Calculated properties

formula; symmetry; theory; result; observed
CaCu3HfTc3O12; R-3; r2SCAN+U; net moment per magnetic atom with spins free to turn 0.45 μB; -
Ba3HfSe5; P4/mbm; r²SCAN; magnetic moment 0.00 μB per atom; -
magnesium manganese nitride MgMn2N2; P42/nmc; HSE06; calculated least direct gap 1.86 eV; -
scandium hafnium silicide ScHfSi; P4/nbm; r²SCAN; volume 19.4 Å³ per atom; -
CuCoB2O5; P-1; r2SCAN+U; calculated least direct gap 1.67 eV; -
lanthanum tin tantalum oxide LaSnTaO6; P21/c; r²SCAN; volume 13.3 Å³ per atom; -
BaAl2O3(TeO3); P212121; r²SCAN; magnetic moment 0.00 μB per atom; -
pyrochlore cadmium osmate; -; HSE06; calculated least direct gap 1.67 eV; smallest direct gap 0.16 eV (pyrochlore, 0 K, optical conductivity)
strontium scandium arsenide SrSc3As3; P4/mmm; r²SCAN; "density 4.25 g/cm³; energy above competing phases 56 meV/atom; cohesive energy 4.57 eV/atom; states at Fermi level 0.16 per eV per atom"; -
Ag2O3; Fdd2; r²SCAN; magnetic moment 0.00 μB per atom; -
strontium lanthanum scandium nitride Sr3LaScN4; P21/c; r²SCAN; volume 19.2 Å³ per atom; -
vanadium molybdenum sulfide VMo2S4; C2/m; r²SCAN; "largest atomic moment 2.12 μB; magnetisation 0.00 T; lead of parallel spins over the best other order -177 meV per magnetic atom"; -
SiTeS; Cc; HSE06; calculated least direct gap 2.83 eV; -
yttrium manganese telluride YMnTe3; P4/nmm; r2SCAN+rVV10; volume 28.9 Å³ per atom; -
chromium gallium germanide CrGa4Ge; C2/m; r²SCAN; volume 18.4 Å³ per atom; -
zinc titanium molybdenum nitride Zn2TiMoN4; P63/mmc; r²SCAN; "density 6.45 g/cm³; energy above competing phases 202 meV/atom; cohesive energy 4.63 eV/atom; states at Fermi level 0.08 per eV per atom"; -